Q: What does PBE0 give for Bi<sub>2</sub>MgSrCs<sub>2</sub> in P-4m2?
A: The volume is 44.3 Å³/atom.

Q: What does r2SCAN meta-GGA give for rock-salt quicklime in Fm-3m ((111)-plane biaxial strain: +0.8%)?
A: The volume is 13.9 Å³/atom.
As measured, unstrained CaO (Fm-3m) has a volume of 13.97 Å³/atom (293 K, diffraction).

Task: estimate the r2SCAN meta-GGA result for In3SbSe2 in I4/mmm.
Answer: volume 26.2 Å³/atom

Task: estimate the Hartree-Fock result for Sb2O3 in P31c.
Answer: volume 21.7 Å³/atom
Experimentally, Sb2O3 (Fd-3m) has a volume of 17.34 Å³/atom (diffraction).

Task: estimate the PET-MAD-S 1.6 (machine-learned potential) result for alpha-Sn in Fd-3m.
Answer: volume 35.6 Å³/atom
As measured, Sn (Fd-3m) has a volume of 34.19 Å³/atom (diffraction).

Task: estimate the HSE06 hybrid DFT result for TaNSe in C2/m.
Answer: volume 20.8 Å³/atom

Task: estimate the DFT (PBEsol) result for LaYSeTe in R3m.
Answer: volume 27.6 Å³/atom

Task: estimate the PBEsol+D3 result for ilmenite-type calcium stannate.
Answer: volume 13.4 Å³/atom
In the lab, it shows a volume of 13.29 Å³/atom (diffraction).

Task: estimate the PET-OMAD-S (machine-learned potential) result for CuAu<sub>2</sub>SbS<sub>4</sub> in I-42m.
Answer: volume 21.6 Å³/atom

Task: estimate the DFT (PBEsol) result for GaIn<sub>2</sub>N<sub>3</sub> in P-3m1 (P = 15 GPa).
Answer: volume 10.8 Å³/atom

Q: What does DFT (PBEsol) give for ZnNa<sub>2</sub>GeSeS<sub>3</sub> in Cm?
A: The volume is 21.8 Å³/atom.

Q: What does PET-OMAD-S (machine-learned potential) give for Nb<sub>2</sub>Hf<sub>2</sub>C<sub>3</sub>N in Pmmm?
A: The volume is 11.5 Å³/atom.

Task: estimate the r²SCAN+SOC result for Y6In2GaP3 in C2/m.
Answer: volume 25.7 Å³/atom

Q: What does r²SCAN+rVV10 give for In<sub>3</sub>GaAs<sub>2</sub>PSb in Cm?
A: The volume is 27.5 Å³/atom.

Task: estimate the MACE-MPA-0 (machine-learned potential) result for GaIn<sub>5</sub>P<sub>5</sub>As in P3m1.
Answer: volume 26.2 Å³/atom

Task: estimate the HSE06 hybrid DFT result for FeRu<sub>2</sub>Nb in I4/mmm.
Answer: volume 14.5 Å³/atom

Q: What does DFT-LDA give for Si<sub>4</sub>C<sub>3</sub>Ge in P-43m?
A: The volume is 12.4 Å³/atom.

Q: What does DFT (PBEsol) give for PdCu<sub>5</sub>Ti<sub>2</sub> in I4/mmm?
A: The volume is 13.1 Å³/atom.

Task: estimate the MACE-MPA-0 (machine-learned potential) result for ZnCa<sub>2</sub>BaO<sub>4</sub> in Cmmm.
Answer: volume 15.1 Å³/atom

Q: What does optB86b-vdW give for Mg5TiAl2 in C222?
A: The volume is 19.7 Å³/atom.

Task: estimate the DFT-LDA result for TiAgNaRb<sub>2</sub>Se<sub>4</sub> in C222.
Answer: volume 28.5 Å³/atom

Q: What does HSE06+D3(BJ) give for NbV3O10 in Pm?
A: The volume is 12.5 Å³/atom.

Task: estimate the EAM (force field) result for L12 FeNi<sub>3</sub> (uniaxial [110] strain of -1%).
Answer: volume 11.1 Å³/atom
As measured, unstrained FeNi3 (Pm-3m) has a volume of 11.14 Å³/atom (diffraction).

Task: estimate the r2SCAN meta-GGA result for potassium nitrate in R3m.
Answer: volume 15.0 Å³/atom
As measured, KNO3 (R3m) has a volume of 15.04 Å³/atom (123 K, diffraction).